compound	space group	case	theory	remark	volume [Å³/atom]	expt.
NiPdSi	P4/nmm, tetragonal	-	r2SCAN+rVV10	-	12.5	-
ZnSr₃	P4/mmm, tetragonal	-	DFT (r2SCAN)	-	41.8	-
Ga₃LiCa	I4̄m2, tetragonal	-	DFT (PBEsol)	-	19.0	-
ZrHfSiGeSe₈	P2, monoclinic	2/2 SL	DFT (r2SCAN)	-	22.5	-
ZrSnO4	P-4m2	1 + 1 superlattice	BEEF-vdW	-	12.0	-
Y2FeAg	P4/mmm	-	DFT (PBEsol)	-	20.2	-
Cu₂SiGeAs₂S₂	R3m, rhombohedral	1/1 SL	MACE-MPA-0 (machine-learned potential)	-	20.1	-
L12 Pt₃Fe	-	-	DFT (PBEsol)	not the ground state	14.3	volume = 14.42 Å³/atom (diffraction)
WLi₂S₃	R3̄c, rhombohedral	-	DFT (r2SCAN)	-	15.2	-
GeHfO₃	R3m, rhombohedral	-	SevenNet-l3i5 (machine-learned potential)	-	14.5	-
GaAuCu₂S₄	I4̄2m, tetragonal	-	MACE-MPA-0 (machine-learned potential)	-	19.8	-
AuAgLa₂O₄	P2, monoclinic	2/2 SL	SevenNet-0+D3(BJ) (machine-learned potential)	-	18.1	-
Y4C2SeS	R3m	2 + 2 superlattice	PET-OMat-S+D3(BJ) (machine-learned potential)	-	19.2	-
antiperovskite TlTi₃N	-	-	PET-OMat-S (machine-learned potential)	-	15.0	-
SnInBaH	P3m1, trigonal	-	DFT (PBEsol)	-	25.5	-
SnTiO₄	Pca2₁, orthorhombic	2/2 SL	DFT (r2SCAN)	-	11.1	-